Computed values

formula  space group  system  method  remark  result  measured
alpha-cristobalite silica(001) surface  P41212, No. 92  5.3 Å thick  DFT-HSE06  -  theoretical smallest direct gap 4.998 eV  bulk SiO2 (P42/mnm): optical gap = 8.75 eV (single crystal, 290 K, optical absorption threshold)
Ag6AsPO8  P23, No. 195  -  PW91  doubtful: it includes the strain energy of another functional's geometry  energy of mixing from Ag3PO4 and Ag3AsO4 in the P-43n structure 1.899 meV/atom  -
W2S5O  I4/mmm  -  DFT (LDA)  -  volume 22.1 Å³/atom  -
ordered Hf0.6Zr0.4N  R-3m, No. 166  -  DFT-PBEsol  -  density of states within about 0.4 eV of the Fermi level 0.289 states/eV per atom  -
Hf3ZrS6Se2  Cm, No. 8  -  HSE06@PBE  -  theoretical widest gap near the Fermi level 1.277 eV; theoretical gap between filled and empty levels 1.277 eV  -
SrLaGaO4 (strontium lanthanum gallate)  I4mm, No. 107  neutral strontium-on-lanthanum antisite defect, 35 atoms per supercell, pure elements as reference  DFT (LDA)  doubtful: it includes the strain energy of another functional's geometry  formation energy 3.45 eV  -
ordered GaSe0.875S0.125  P3m1, No. 156  -  PET-OMat-S+D3(BJ) (machine-learned potential)  -  formation energy -0.57 eV/atom  -
LiFe6Si2Ge2  R3m, No. 160  -  LAK  doubtful: it includes the strain energy of another functional's geometry  energy of mixing from LiFe6Ge4 and LiFe6Si4 in the R-3m structure 12.44 meV/atom  -
GeSc2Te4(100) surface  I-4m2, No. 119  14.6 Å thick  DFT-PBEsol  -  ionization potential 4.79 eV  -
KNa2AsO4  I-42m, No. 121  silicon at the arsenic position, 1 of 4 replaced  DFT-r2SCAN  -  lattice constant a 5.706 Å; lattice constant c 7.269 Å; mean distance from the doped site to its 4 nearest neighbours 1.634 Å; change in volume per atom -0.489 %  -
ordered TiCl1.5Br1.5  -  lead at the titanium position in a sheet, 1 of 8 replaced  r²SCAN+rVV10  -  theoretical gap between filled and empty levels 0.046 eV  -
Ge2Sb2SeSTe3  Cm, No. 8  -  PET-MAD-S 1.6 (machine-learned potential)  doubtful: the cell and its end members may not have kept one structure  energy of mixing from Ge2Sb2Se2Te3 and Ge2Sb2S2Te3 in the Cm structure 2.701 meV/atom  -